Calculated properties

When monoclinic NaPb2SbS4 (Cm, No. 8) is calculated with r2SCAN, the net magnetization is 0.00 Bohr magnetons per atom. We ran r2SCAN on hexagonal SrO (P63/mmc, No. 194) and found that its theoretical energy gap is 3.67 eV. In experiments on SrO (Fm-3m), the band gap is 5.8 eV. When TlHCO2 (C2/c) is calculated with r2SCAN, the ε_∞ is 3.10, the frequency of the softest optical mode at the Brillouin-zone center is -27 cm^-1 and the max. Gamma-point phonon frequency (incl. LO/TO splitting) is 2870 cm^-1. We ran PBE0 on pyrochlore Y2Ti2O7 and found that its ΔH_f is -3.52 eV atom⁻¹. Experiment gives it a formation enthalpy of -3870 kJ/mol (powder, 298.15 K, oxide melt solution calorimetry). When LaIrGe (I41md) is calculated with anisotropic Eliashberg theory in r2SCAN, the T_c (anisotropic Eliashberg, r2SCAN) is 0.1 K. When it is measured, the superconducting temperature is 1.64 K (tI12 (LaPtSi)). We ran r2SCAN on KCuThTeS2 (Cmcm) and found that its ΔH_f is -1.51 eV atom⁻¹. We ran r2SCAN+rVV10 on orthorhombic InGaS3 (Ama2, No. 40) and found that its electron density-of-states effective mass is 0.32 mₑ, its m*_e along the lightest axis is 0.30 mₑ, its heaviest principal electron mass is 0.39 mₑ, its interband spacing to the next-higher band at the electron band edge is 0.75 eV, its DOS effective mass m_d* for holes is 1.78 mₑ and its minimum eigenvalue of the hole effective-mass tensor is 0.60 mₑ. We ran r2SCAN on trigonal CaBeZnAs2 (P3m1, No. 156) and found that its theoretical energy gap is 0.99 eV. We ran r2SCAN+rVV10 on rhombohedral Rb2HfSe3 (R-3, No. 148) and found that its mean atomic volume is 30.2 A^3/atom. When cubic NaZnAs (F-43m, No. 216) (temperature: 300, grain: 50) is calculated with Boltzmann equation in PET-MAD, on a structure that the potential relaxed and DFT didn't, the MLIP-BTE fraction of phonon thermal conductivity arising from intermode tunneling at 300 K is 8 %, the 4-phonon scattering normalised by total scattering for heat-transporting modes at 300 K (phonon Boltzmann equation, MLFF) is 17 %, the Λ_50 at 300 K (phonon BTE, MLIP) is 10.3 nm and the κ_l,avg (grain size 50 nm, 300 K, MLIP-BTE) is 1.17 W m⁻¹ K⁻¹. We ran phonons alone in PBEsol, at 300 K on tetragonal Ca4PdCd3 (P4/mmm, No. 123) and found that its electron mean free path at 300 K is 9.1 nm. When Ba2HfS4 (I4/mmm) (start: r²SCAN) is calculated with GW (G0W0@r2SCAN), the theoretical energy gap is 2.11 eV.